Simulation summary

At the r2SCAN+rVV10 level, wurtzite-stannite Cu<sub>2</sub>CdGeS<sub>4</sub> shows a cell volume per atom of 19.5 Å³/atom. As measured, it has a volume of 19.85 Å³/atom (diffraction).
According to r2SCAN, IrPd<sub>2</sub> (space group Cmcm) has a cell volume per atom of 14.6 Å³/atom.
At the r2SCAN+rVV10 level, CaBi<sub>2</sub> (space group Cmcm) shows a cell volume per atom of 30.6 Å³/atom. In the lab, it shows a volume of 30.82 Å³/atom (diffraction).
At the r2SCAN level, Y<sub>3</sub>Co (space group Pnma) shows a cell volume per atom of 26.4 Å³/atom.
At the r2SCAN level, Y2N (space group R-3m) shows a cell volume per atom of 21.2 Å³/atom.
At the r2SCAN level, AcVO<sub>3</sub> (space group Pm-3m) shows a cell volume per atom of 12.4 Å³/atom.
At the r2SCAN level, cubic Ti<sub>2</sub>C shows a cell volume per atom of 13.4 Å³/atom.
At the r2SCAN level, Nb2C (space group Pnnm) (no spin) shows a cell volume per atom of 14.0 Å³/atom.